| compound | space group | case | lab value | functional | remark | ω_max(Γ) [cm⁻¹] |
|---|---|---|---|---|---|---|
| CsCl-type RhZn | - | - | - | optB88-vdW | without LO-TO splitting | 215 |
| ordered Sn0.25Si0.25Ge0.5 | P-4m2, tetragonal | -1% [100] uniaxial strain | - | LDA | without LO-TO splitting | 372 |
| PtMo3 | Pm-3m, cubic | - | - | PBE | without LO-TO splitting | 221 |
| MnSe (manganese selenide) | P6_3/mmc, hexagonal | - | - | PBE | without LO-TO splitting | 191 |
| NaCuSe | P4/nmm | +1.2% uniaxial strain along [110] | - | PET-MAD-S 1.6 (machine-learned potential) | without LO-TO splitting | 189 |
| tetragonal lead titanate | P4mm, tetragonal | - | highest zone-centre phonon 794 cm⁻¹ (tetragonal, single crystal, A1(LO3) mode, Raman) | PBEsol | without LO-TO splitting | 652 |
| Cd2SeTe | P3m1 | -1.5% biaxial strain in the (0001) plane | - | r²SCAN | without LO-TO splitting | 176 |
| osbornite (titanium nitride) | - | - | - | PBE | without LO-TO splitting | 507 |
| chalcopyrite beryllium silicon nitride | - | - | - | PBE | without LO-TO splitting | 869 |
| FeRuBi2O6 | Pmm2, orthorhombic | - | - | PET-OMat-S (machine-learned potential) | doubtful: it relaxed to a cell whose proportions differ from the given one's by over 8%; without LO-TO splitting | 685 |
| CrF2 (chromium(II) fluoride) | P2_1/c, monoclinic | (100) in-plane biaxial strain of +2.4%, no out-of-plane cell relaxation | - | r²SCAN+rVV10 | without LO-TO splitting | 500 |
| Hf2LaNaO6 | I-42m, tetragonal | - | - | MACE-MPA-0 (machine-learned potential) | without LO-TO splitting | 781 |
| MgSiNi3 | Pm-3m, cubic | - | - | SevenNet-l3i5 (machine-learned potential) | without LO-TO splitting | 649 |
| GeSnO4 | P21/c | +1.6% biaxial strain in the (001) plane | - | PET-MAD-S 1.6 (machine-learned potential) | without LO-TO splitting | 774 |
| ordered AlP0.5As0.5 | P3m1, trigonal | at the lattice parameters of Ga2PAs | - | PBE | without LO-TO splitting | 401 |
| Zn2SiGeN4 | Pc, monoclinic | - | - | MACE-MPA-0 (machine-learned potential) | without LO-TO splitting | 839 |
| GaSb (gallium antimonide) | P4/mmm, tetragonal | - | GaSb (zinc blende, F-43m): highest zone-centre phonon 225.6 cm⁻¹ (Raman scattering) | PBEsol | doubtful: the k-mesh, or the interpolation on it, may be too coarse; without LO-TO splitting | 106 |
| YAlB2N4 | Pm | - | - | PBE | without LO-TO splitting | 1188 |
| NbBi2NaO6 | P4mm, tetragonal | - | - | SevenNet-l3i5 (machine-learned potential) | without LO-TO splitting | 657 |
| FeMgTe2 | P-4m2, tetragonal | - | - | revPBE | not the ground state; without LO-TO splitting | 256 |
| CuPt-ordered In0.5Ga0.5Sb | - | under biaxial strain of -0.75% in the (0001) plane | - | PBE | without LO-TO splitting | 198 |
| Be3SbBi | Pmm2, orthorhombic | - | - | PET-OMat-S (machine-learned potential) | without LO-TO splitting | 449 |
| Rb2Mg2SbBi | P4mm | +2% uniaxial strain along [001], other dimensions held | - | PET-MAD-S 1.6 (machine-learned potential) | without LO-TO splitting | 249 |
| Sr2N (strontium subnitride) | R-3m, rhombohedral | under uniaxial strain of +2.4% in the [0001] direction, other dimensions fixed | - | PBEsol | without LO-TO splitting | 356 |
| tetragonal WSi2 | I4/mmm | - | WSi2 (I4/mmm): highest zone-centre phonon 450 cm⁻¹ (film, Raman scattering) | MACE-MPA-0 (machine-learned potential) | without LO-TO splitting | 407 |
| ZrNbO4 | P-4m2 | - | - | SevenNet-0 (machine-learned potential) | without LO-TO splitting | 535 |
| TaAsCl | P-6m2, hexagonal | - | - | LDA | without LO-TO splitting | 304 |
| BiSbO4 (bismuth antimonate) | Cmmm, orthorhombic | under biaxial strain of -0.8% in the (001) plane | unstrained BiSbO4 (C2/c): highest zone-centre phonon 783 cm⁻¹ (powder, Raman) | PBEsol | without LO-TO splitting | 702 |
| TiO2 | P42/nmc | on the lattice of HfO2 | unstrained TiO2 (rutile, P42/mnm): highest zone-centre phonon 826 cm⁻¹ (Raman) | BLYP | without LO-TO splitting | 543 |
| PbGe5 | P3m1, trigonal | - | - | MACE-MPA-0 (machine-learned potential) | without LO-TO splitting | 248 |
| tetragonal LaOBiS2 | - | under uniaxial strain of +1.5% in the [110] direction, other dimensions fixed | - | PET-MAD-S 1.6+D3(BJ) (machine-learned potential) | without LO-TO splitting | 492 |
| GaIn2ScO6 | R3, rhombohedral | under biaxial strain of -3.6% in the (0001) plane | - | PBE | without LO-TO splitting | 642 |